{"compound": "Pd5CuSn6", "space_group": "P-3m1", "method": "PET-OMat-S (machine-learned potential)", "polycrystalline shear modulus in the Voigt-Reuss-Hill approximation [GPa]": 20.71, "Hill-averaged Young's modulus [GPa]": 57.77, "elastic stiffness constant C11 [GPa]": 99.21, "elastic stiffness constant C12 [GPa]": 82.35, "elastic stiffness constant C13 [GPa]": 85.02, "elastic stiffness constant C33 [GPa]": 132.4}
{"compound": "Mg2SSe", "space_group": "R-3m", "system": "+1.2% biaxial strain in the (11-20) plane", "method": "DFT-PBEsol", "remark": "doubtful", "electron effective mass m* [m₀]": 0.31}
{"compound": "LaPt3B", "space_group": "P6/mmm", "system": "+0.8% biaxial strain in the (0001) plane", "method": "DFT-r2SCAN", "lattice parameter along the a axis [Å]": 5.495, "unit-cell edge length c [Å]": 6.746, "mass per unit volume [g/cc]": 13.84, "mean nearest-neighbor separation [Å]": 2.429, "shortest center-to-vertex distance in the Pt coordination polyhedron [Å]": 2.230, "maximum first-shell Pt–neighbour separation r_max [Å]": 2.230}
{"compound": "Na3AsS4", "space_group": "P-43m", "method": "DFT-PBEsol", "lowest optical-branch frequency at the BZ center (negative for an imaginary mode) [cm^-1]": -27.17, "one-third of the trace of the high-frequency dielectric tensor": 2.312, "static refractive index n(0) averaged over directions": 1.520, "double refraction (ne − no)": 0.000}
{"compound": "TaSiGe2", "space_group": "P-4m2", "method": "r²SCAN+SOC", "DOS within ~0.2 eV of EF [states/eV per atom]": 0.723, "Fermi velocity averaged over the Fermi surface [10⁵ m/s]": 3.357}
{"compound": "In3GaAsSb3", "space_group": "Cm", "system": "+1.5% uniaxial strain along [100]", "method": "PET-OMat-S (machine-learned potential)", "E(ε) − E(0) [meV/atom]": 1.495, "uniaxial stress (tension positive) [GPa]": 0.976}
{"compound": "RbGeI3", "space_group": "Pm-3m", "method": "PET-OMAD-S (machine-learned potential)", "volume [A^3/atom]": 39.2, "measured": "volume 43.07 Å³/atom (diffraction)"}
{"compound": "MgZn4O5", "space_group": "C2/m", "system": "-0.5% biaxial strain in the (001) plane", "method": "DFT-r2SCAN", "volume [A^3/atom]": 9.6}
{"compound": "RbMg2BO3F2", "space_group": "R32", "method": "DFT-PBE", "calculated Eg (direct) [eV]": 4.811}
{"compound": "PbCdSe2", "space_group": "R3m", "method": "DFT-PBEsol", "calculated Eg (direct) [eV]": 1.592}
{"compound": "HfNbO4", "space_group": "P-4m2", "system": "-2% biaxial strain in the (001) plane", "method": "DFT-PBE", "out-of-plane strain normal to (001) [%]": 1.153}
{"compound": "NiFe", "space_group": "R-3m", "method": "DFT-PBE", "volume [A^3/atom]": 11.3, "measured": "NiFe (P4/mmm): volume 11.49 Å³/atom (diffraction)"}
{"compound": "SrTiO3", "space_group": "Imma", "method": "WC", "calculated energy gap [eV]": 1.95, "measured": "SrTiO3 (Pm-3m): band gap 3.2 eV (bulk)"}
{"compound": "TiVO3", "space_group": "R-3", "system": "-2% biaxial strain in the (0001) plane", "method": "DFT-PBE", "remark": "not the ground state", "largest atomic spin magnetic moment [Bohr magnetons]": 1.362, "E(ε) − E(0) [meV/atom]": 8.020, "average in-plane normal stress (+ tensile, − compressive) [GPa]": -5.935}
{"compound": "Ga7P4Sb3", "space_group": "Cm", "system": "Cm order with 33% unlike pairs", "method": "DFT-PBE", "mass per unit volume [g/cc]": 4.744, "mean nearest-neighbor separation [Å]": 2.466, "lattice parameter along the a axis [Å]": 13.55, "b-axis lattice constant [Å]": 4.110, "unit-cell edge length c [Å]": 12.34, "lattice parameter β (conventional cell) [deg]": 95.58}
{"compound": "RuFeAl2", "space_group": "P4/mmm", "system": "at 4 GPa", "method": "DFT-r2SCAN", "remark": "doubtful", "largest atomic spin magnetic moment [Bohr magnetons]": 1.963}
{"compound": "wurtzite GaSb", "method": "PET-OMat-S (machine-learned potential)", "elastic stiffness constant C44 [GPa]": 23.91, "Poisson's ratio (Hill)": 0.240, "Vickers hardness HV from an empirical formula [GPa]": 4.144, "polycrystalline longitudinal elastic wave velocity vl [km s⁻¹]": 3.891, "S-wave velocity of the polycrystalline material [km s⁻¹]": 2.277, "Debye temperature (elastic) [K]": 241.8, "measured": "GaSb (F-43m): Knoop hardness 4.4 GPa, longitudinal speed of sound 4.3 km/s, transverse speed of sound 2.52 km/s; GaSb (sphalerite, F-43m): Poisson's ratio 0.3; GaSb (zincblende, F-43m): Debye temperature 266 K (300 K)"}
{"compound": "FeMnPdNi", "space_group": "Pmmm", "method": "DFT-PBE", "volume [A^3/atom]": 13.2}
{"compound": "Zr2SSe3", "system": "ultrathin sheet", "method": "DFT-r2SCAN", "mean nearest-neighbor separation [Å]": 2.635, "height difference Δz between the highest and lowest atoms [Å]": 3.359, "lattice parameter along the a axis [Å]": 3.677, "b-axis lattice constant [Å]": 6.365, "⟨dNN⟩ (Zr site, 6-fold coordination) [Å]": 2.687}
{"compound": "TaSiC2", "space_group": "P63mc", "method": "DFT-PBEsol", "mass per unit volume [g/cc]": 7.931, "mean nearest-neighbor separation [Å]": 1.957, "lattice parameter along the a axis [Å]": 3.204, "unit-cell edge length c [Å]": 10.98, "⟨dNN⟩ (Ta site, 4-fold coordination) [Å]": 2.073}
{"compound": "In3GaP3As", "space_group": "Pmm2", "system": "-1.2% biaxial strain in the (001) plane", "method": "DFT-PBEsol", "maximum first-shell In–neighbour separation r_max [Å]": 2.593, "out-of-plane strain normal to (001) [%]": 1.271}
{"compound": "Gd2Au2GaP", "space_group": "P-6m2", "system": "at 6 GPa", "method": "DFT-PBEsol", "calculated energy gap [eV]": 0.00}
{"compound": "CdTe", "space_group": "P63/mmc", "method": "DFT (LDA)", "formation enthalpy [eV/atom]": -0.21, "measured": "CdTe (F-43m): formation enthalpy -103 kJ/mol, or -0.533 eV/atom (298 K)"}
{"compound": "CuCrTe2", "space_group": "P-3m1", "method": "PET-OMat-S (machine-learned potential)", "volume [A^3/atom]": 21.6}
{"compound": "TiSe2", "system": "ultrathin sheet", "method": "revPBE", "remark": "doubtful", "E_vac − EF [eV]": 5.34}
{"compound": "h-BN", "system": "+1.6% uniaxial strain along [11-20]", "method": "rev-vdW-DF2", "volume [A^3/atom]": 9.0, "measured": "unstrained BN (P63/mmc): volume 9.04 Å³/atom (diffraction)"}
{"compound": "δ-MoN", "space_group": "P63mc", "method": "DFT-r2SCAN", "lattice parameter along the a axis [Å]": 5.749, "unit-cell edge length c [Å]": 5.640, "mass per unit volume [g/cc]": 9.049, "mean nearest-neighbor separation [Å]": 2.143, "shortest center-to-vertex distance in the Mo coordination polyhedron [Å]": 2.129, "maximum first-shell Mo–neighbour separation r_max [Å]": 2.224, "measured": "a = 5.725, c = 5.608 Å (hexagonal, superstructure cell with doubled axes); MoN (phase not stated): density 9180 kg/m³, or 9.18 g/cm³"}
{"compound": "SnSi5C6", "space_group": "P3m1", "system": "+1.5% uniaxial strain along [0001]", "method": "DFT-PBEsol", "E(ε) − E(0) [meV/atom]": 3.708, "uniaxial stress (tension positive) [GPa]": 7.084}
{"compound": "Ca2Ag3Ga3", "space_group": "Pm", "system": "+1.5% biaxial strain in the (010) plane", "method": "vdW-DF2", "DOS within ~0.2 eV of EF [states/eV per atom]": 0.496}
{"compound": "InGaPSb", "space_group": "P3m1", "system": "at 1.5 GPa", "method": "PET-MAD-S 1.6 (machine-learned potential)", "volume [A^3/atom]": 26.5}
{"compound": "GaSbSe2Te", "space_group": "R3m", "method": "MS2", "remark": "doubtful: it includes the strain energy of another functional's geometry", "formation enthalpy [eV/atom]": -0.22}
{"compound": "B2NP", "space_group": "P3m1", "method": "r²SCAN+D3(BJ)", "DOS within ~0.4 eV of EF [states/eV per atom]": 0.210}